Simulation summary

| Formula | Method | Volume per atom [Å³/atom] | experiment |
|---|---|---|---|
| B3 MgTe | PET-OMAD-S (machine-learned potential) | 33.4 | MgTe (P63mc): volume 32.42 Å³/atom (diffraction) |